Computed values

We ran MACE-MPA-0 (machine-learned potential) on Hf2VNbN4 (P3m1) (remark: without LO-TO splitting) and found that its highest zone-center phonon is 594 cm-1.

Experiment gives FeSi (cubic B20, P213) a highest zone-centre phonon of 454 cm⁻¹ (single crystal, 4 K, far-infrared reflectivity). When B2 FeSi is calculated with r2SCAN meta-GGA (remark: without LO-TO splitting), the highest zone-center phonon is 341 cm-1.